Calculated properties

Calculations on tetragonal GeO6Zr2 in I4/mmm with r²SCAN yield a volume of 10.4 Å³/atom.
Calculations on Pd3Al in Pm-3m with PBEsol yield a volume of 14.2 Å³/atom.
With PET-MAD-S 1.6+D3(BJ) (machine-learned potential), we obtain for rhombohedral C2SiTi in R3m a volume of 11.5 Å³/atom.
With PBE, we obtain for CaCu5-type Co5La (at 12 GPa) a volume of 13.5 Å³/atom. Experiment gives Co5La (P6/mmm) at ambient pressure a volume of 14.96 Å³/atom (diffraction).
Calculations on Ruddlesden-Popper barium orthostannate (-1.5% biaxial strain parallel to (110)) with MACE-MPA-0 (machine-learned potential) yield a volume of 16.7 Å³/atom. When unstrained Ba2SnO4 (I4/mmm) is measured, the volume is 16.17 Å³/atom (diffraction).
Calculations on C14 Laves phase Fe2Ti (-2.4% biaxial strain parallel to (0001)) with LDA yield a volume of 11.1 Å³/atom. In the lab, unstrained Fe2Ti (P63/mmc) shows a volume of 12.89 Å³/atom (diffraction).
Calculations on rhombohedral Lu2Zn17 in R-3m with SevenNet-0 (machine-learned potential) yield a volume of 15.9 Å³/atom. In experiments on Lu2Zn17 (R-3m), the volume is 15.85 Å³/atom (diffraction).
Calculations on Ti2MoAlC2 in P63mc (at 5 GPa) with PBE yield a volume of 12.1 Å³/atom.